Calculated properties

| crystal | space group | case | theory | result | observed |
|---|---|---|---|---|---|
| TeO3 | R-3c | +1.5% uniaxial strain along [0001] | DFT (r2SCAN) | V/N 12 Å^3/atom | unstrained TeO3 (R-3c): volume 11.27 Å³/atom (diffraction) |
| ScPt2Zn | I4/mmm, #139 | - | DFT (PBEsol) | bulk modulus 179 GPa | - |
| Li2AuBr | Fm-3m, #225 | - | hybrid DFT (HSE06) | calculated E_g (direct) 0.642 eV | - |
| Rb2K2Sr3CaP4 | Fmm2 | - | MACE-MPA-0+D3(BJ) (machine-learned potential) | shear modulus (VRH average) 9.97 GPa; E_Hill 26.37 GPa; Poisson's ratio from the Hill-averaged bulk and shear moduli 0.323; longitudinal wave speed c_L in a polycrystal 3.685 km s⁻¹; transverse sound velocity v_t of the polycrystalline aggregate 1.886 km s⁻¹; Debye temperature Θ_D from the average sound velocity 195.4 K | - |